Simulation summary

CaAl2S4 in R-3m (+3% shear strain between [1-100] and [0001]) was studied in DD-PBE0, where its theoretical smallest direct gap equals 3.283 eV. When unstrained CaAl2S4 (Fddd) is measured, the band gap is 4.83 eV (single crystal, 13 K, optical absorption).
rhombohedral Cd3 Mg2 S3 Te2 in R3m, No. 160 was studied in HSE06, where its formation energy per atom equals -0.90 eV per atom.